First-principles data

HfZr3O8 (P-42m) | HSE06@PBE | calculated largest spacing between adjacent energy levels near the Fermi level 6.186 eV | calculated highest occupied to lowest unoccupied eigenvalue gap 6.186 eV
ordered InGa0.5Al0.5O3 (P-6m2, hexagonal), neutral vacant oxygen site (next to 3 Ga), supercell size: 30 atoms | HSE06@PBE | calculated largest spacing between adjacent energy levels near the Fermi level 2.436 eV | calculated highest occupied to lowest unoccupied eigenvalue gap 2.436 eV
MgZnO2 (R-3m), Au substituting for Zn, under -1.5% of biaxial strain in the (0001) plane ({111} on the underlying cubic axes), 6.25% Au | r²SCAN (remark: doubtful) | calculated largest spacing between adjacent energy levels near the Fermi level 1.454 eV; vs experiment: MgZnO2 (alloy, P63mc): band gap 4.5 eV (film)
ordered W0.25Mo0.75Se2 (Pmm2, orthorhombic), neutral selenium antisite on the molybdenum site (site 1 of 3), supercell size: 24 atoms | rev-vdW-DF2 (remark: doubtful: the moment doesn't fit the electron count, so bands are partly filled on this k-mesh) | calculated largest spacing between adjacent energy levels near the Fermi level 0.310 eV | calculated highest occupied to lowest unoccupied eigenvalue gap 0.000 eV
AlInS3 (R3c, rhombohedral), neutral hydrogen interstitial, supercell size: 30 atoms | r²SCAN | calculated largest spacing between adjacent energy levels near the Fermi level 2.177 eV | calculated highest occupied to lowest unoccupied eigenvalue gap 0.000 eV
rock-salt CsI | GGA-PBEsol | calculated largest spacing between adjacent energy levels near the Fermi level 3.893 eV | calculated highest occupied to lowest unoccupied eigenvalue gap 3.893 eV; vs experiment: CsI (phase not stated): band gap 6.2 eV (Tl-activated, approximate)
MgZn2O3 (P3m1) | r2SCANh | calculated largest spacing between adjacent energy levels near the Fermi level 2.501 eV | calculated highest occupied to lowest unoccupied eigenvalue gap 2.501 eV; vs experiment: MgZn2O3 (alloy, P63mc): band gap 3.99 eV (film, optical transmission)
ordered Sc0.8In0.2N (R-3m, rhombohedral), substitutional zirconium on the scandium site (site 1 of 2), x_Zr = 25% | MS2 | calculated largest spacing between adjacent energy levels near the Fermi level 0.363 eV | calculated highest occupied to lowest unoccupied eigenvalue gap 0.000 eV
Ca2GeO4 (P21/c, monoclinic), neutral germanium antisite on the calcium site (site 2 of 2), supercell size: 28 atoms | HSE | calculated largest spacing between adjacent energy levels near the Fermi level 4.473 eV | calculated highest occupied to lowest unoccupied eigenvalue gap 4.473 eV
rhombohedral TiBaO3, substitutional nitrogen on the oxygen site, x_N = 4.76% | GGA-PBE | calculated largest spacing between adjacent energy levels near the Fermi level 1.118 eV | calculated highest occupied to lowest unoccupied eigenvalue gap 0.729 eV; vs experiment: TiBaO3 (P4mm): band gap 3.3 eV (n-type)
ordered MoS0.75Se0.5Te0.75 (Cm, monoclinic) | DFT-LDA | calculated largest spacing between adjacent energy levels near the Fermi level 0.578 eV | calculated highest occupied to lowest unoccupied eigenvalue gap 0.578 eV
AlBN2 (P-4m2, tetragonal) | HSE06@PBE | calculated largest spacing between adjacent energy levels near the Fermi level 4.446 eV | calculated highest occupied to lowest unoccupied eigenvalue gap 4.446 eV
Si3Ge2Sn (P3m1, trigonal), neutral germanium antisite on the tin site, supercell size: 24 atoms | GGA-PBE | calculated largest spacing between adjacent energy levels near the Fermi level 0.316 eV | calculated highest occupied to lowest unoccupied eigenvalue gap 0.316 eV
SnSiO4 (C2221), neutral O vacancy (site 2 of 2), 24-atom cell | HSE06@PBE | calculated largest spacing between adjacent energy levels near the Fermi level 4.572 eV | calculated highest occupied to lowest unoccupied eigenvalue gap 4.572 eV
delafossite InCuO2 (R-3m, rhombohedral), neutral indium antisite on the copper site, supercell size: 28 atoms | HSE03 | calculated largest spacing between adjacent energy levels near the Fermi level 0.765 eV | calculated highest occupied to lowest unoccupied eigenvalue gap 0.765 eV
Ge3N4 (I-43d, cubic), substitutional oxygen on the nitrogen site, x_O = 12.5% | vdW-DF-cx | calculated largest spacing between adjacent energy levels near the Fermi level 0.848 eV | calculated highest occupied to lowest unoccupied eigenvalue gap 0.000 eV
HfTiO4 (P21212), Ta substituting for Hf, 1 in 4 | r²SCAN | calculated largest spacing between adjacent energy levels near the Fermi level 3.053 eV | calculated highest occupied to lowest unoccupied eigenvalue gap 0.000 eV; vs experiment: HfTiO4 (orthorhombic, Pbcn): optical gap 3.42 eV (film, annealed, indirect allowed transition, XPS Hf:Ti 0.38:0.62, optical absorption)
NbAlPb2O6 (P4/mmm, tetragonal), neutral vacant lead site, supercell size: 30 atoms | GGA-PBE | calculated largest spacing between adjacent energy levels near the Fermi level 1.219 eV | calculated highest occupied to lowest unoccupied eigenvalue gap 0.000 eV
ordered GaSe0.75S0.25 (P3m1, trigonal), neutral vacant selenium site (site 1 of 3), supercell size: 32 atoms | PBE+D3(BJ) | calculated largest spacing between adjacent energy levels near the Fermi level 0.301 eV | calculated highest occupied to lowest unoccupied eigenvalue gap 0.301 eV
ZnSnSSe (R3m, rhombohedral) | GLLB-SC | calculated largest spacing between adjacent energy levels near the Fermi level 1.686 eV | calculated highest occupied to lowest unoccupied eigenvalue gap 1.686 eV
ordered W0.5Mo0.5SSe (Pm, monoclinic), substitutional rhenium on the molybdenum site (site 2 of 2), x_Re = 25% | rVV10 | calculated largest spacing between adjacent energy levels near the Fermi level 0.527 eV | calculated highest occupied to lowest unoccupied eigenvalue gap 0.000 eV; vs experiment: W0.5Mo0.5SSe (alloy, P63/mmc): optical gap 1.74 eV (nanostructure, UV-Vis absorbance)
MgCd2S3 (P63mc), Hg substituting for Cd (site 2 of 2), 1 in 12 | PBE0@PBE | calculated largest spacing between adjacent energy levels near the Fermi level 3.123 eV | calculated highest occupied to lowest unoccupied eigenvalue gap 3.123 eV
CdZnTe2 (R3m), Mn substituting for Zn, 25% Mn | HSE | calculated largest spacing between adjacent energy levels near the Fermi level 1.476 eV | calculated highest occupied to lowest unoccupied eigenvalue gap 1.476 eV | cell spin magnetic moment 5 Bohr magnetons | maximum site-projected spin moment 4.473 Bohr magnetons
ordered MgGa1.5Al0.5O4 (Cm, monoclinic), neutral magnesium antisite on the gallium site (4-fold site), supercell size: 28 atoms | PBE+D3 | calculated largest spacing between adjacent energy levels near the Fermi level 3.344 eV | calculated highest occupied to lowest unoccupied eigenvalue gap 0.000 eV
AlPS4 (I-4) | r2SCAN0 | calculated largest spacing between adjacent energy levels near the Fermi level 4.550 eV | calculated highest occupied to lowest unoccupied eigenvalue gap 4.550 eV
ordered Ge0.4Si0.6 (Cm, monoclinic) | GGA-PBEsol | calculated largest spacing between adjacent energy levels near the Fermi level 0.332 eV | calculated highest occupied to lowest unoccupied eigenvalue gap 0.332 eV
ordered W0.75Mo0.25SSe (P3m1, trigonal), substitutional bismuth on the sulfur site (site 3 of 4), 1/12 substitution | GGA-PBE | calculated largest spacing between adjacent energy levels near the Fermi level 0.365 eV | calculated highest occupied to lowest unoccupied eigenvalue gap 0.000 eV
LiCl (Immm, orthorhombic), substitutional oxygen on the chlorine site, (110)-oriented, in-plane biaxial strain of +1.6%, 1 of 16 sites doped | GGA-PBEsol | calculated largest spacing between adjacent energy levels near the Fermi level 5.286 eV | calculated highest occupied to lowest unoccupied eigenvalue gap 0.557 eV; vs experiment: undoped LiCl (rock-salt, Fm-3m): band gap 9.5 eV (approximate)
ordered Hg0.25Zn0.75Te (Amm2, orthorhombic), substitutional antimony on the tellurium site (next to 2 Hg and 2 Zn), x_Sb = 6.25% | GGA-PBEsol | calculated largest spacing between adjacent energy levels near the Fermi level 0.357 eV | calculated highest occupied to lowest unoccupied eigenvalue gap 0.000 eV
ordered W0.75Mo0.25Se1.5Te0.5 (Pm, monoclinic) | PBE0 | calculated largest spacing between adjacent energy levels near the Fermi level 1.892 eV | calculated highest occupied to lowest unoccupied eigenvalue gap 1.892 eV
MnS (R-3m), neutral S vacancy, 28-atom cell | TPSS | calculated largest spacing between adjacent energy levels near the Fermi level 0.607 eV | calculated highest occupied to lowest unoccupied eigenvalue gap 0.607 eV
Al3InSc2N6 (P31m, trigonal) | GGA-PBEsol | calculated largest spacing between adjacent energy levels near the Fermi level 2.592 eV | calculated highest occupied to lowest unoccupied eigenvalue gap 2.592 eV